cubic boron arsenide (F-43m), -2.4% biaxial strain in the (111) plane by WC → hole mass (harmonic mean over directions) 0.239 m_e
La4AsP3 (Pm-3m) by PET-OMAD-S (machine-learned potential) → bulk modulus 61 GPa
AgCuAl (P3m1) by PET-OMat-S (machine-learned potential) → formation energy -0.02 eV per atom
AgCuGe2 (P-3m1) by DFT (PBEsol) → density of states within about 0.2 eV of the Fermi level 0.354 states/eV per atom, mean Fermi velocity 9.181 10⁵ m/s, shear modulus (Hill average) 27.75 GPa, Young's modulus (Hill average) 75.75 GPa, elastic constant C11 124.6 GPa, elastic constant C12 88.63 GPa
Ba2NBr (C2/m) by DFT (PBEsol) → density 5.430 g/cm³, mean distance to the nearest neighbour 2.926 Å, mean distance from Ba to its 3 nearest neighbours 2.767 Å
bcc strontium by DFT (PBEsol) → volume 51.2 Å³ per atom; vs experiment: Sr (Fm-3m): volume 56.32 Å³/atom (diffraction)
ScAlN2 (P3m1), +2.4% biaxial strain in the (0001) plane by DFT (PBEsol) (remark: without LO-TO splitting) → highest zone-center phonon 640 cm⁻¹
Zn2STe (P3m1) by MACE-MPA-0+D3(BJ) (machine-learned potential) → volume 23.7 Å³ per atom
SrGaGeH (P3m1), on the lattice of BaGaGeH by DFT (PBEsol) → mean distance to the nearest neighbour 2.154 Å, mean distance from the Sr site to its 3 nearest neighbours 2.536 Å
Zr2RuSi (P63/mmc) by DFT (r2SCAN) → density of states within about 0.2 eV of the Fermi level 0.811 states/eV per atom, elastic constant C11 111.9 GPa, elastic constant C12 139.9 GPa, elastic constant C13 121.9 GPa, elastic constant C33 196.3 GPa, elastic constant C44 66.06 GPa
MoCu (P4/mmm) by MACE-MPA-0 (machine-learned potential) → volume 13.9 Å³ per atom
Ru2PtNi (P-6m2) by DFT (PBEsol) → elastic constant C33 483.0 GPa, elastic constant C44 81.98 GPa, Poisson's ratio (Hill average) 0.340, longitudinal speed of sound in a polycrystal 5.557 km/s, transverse speed of sound in a polycrystal 2.734 km/s, elastic Debye temperature 387.1 K
L12 ZrIr3 (Pm-3m) by TPSS → density of states within about 0.2 eV of the Fermi level 0.664 states/eV per atom, mean Fermi velocity 5.277 10⁵ m/s
GaBP2 (P3m1), +3% biaxial strain in the (0001) plane, other dimensions held by DFT (PBEsol) → mean distance to the nearest neighbour 2.104 Å, shortest distance from P to its first shell of neighbours 1.986 Å, longest distance from P to its first shell of neighbours 2.356 Å
beta-cobalt aluminide by DFT (PBEsol) (remark: without LO-TO splitting) → highest zone-center phonon 341 cm⁻¹
wurtzite HgS (P63mc) by DFT-LDA → bulk modulus 67 GPa; vs experiment: HgS (α (cinnabar), P3121): bulk modulus 19.4 GPa (298 K)